DFT results

Crystal & Space group & System & expt. & Theory & V/N [Å3/atom] \\
\hline
ordered Sc$_{0.5}$Al$_{0.5}$N & R3m & (11$\bar{2}$0)-plane biaxial strain: -2% & - & r2SCAN & 12.2 \\
Ti3Cu4 & I4/mmm & - & volume = 13.86 Å³/atom (diffraction) & r2SCAN & 13.7 \\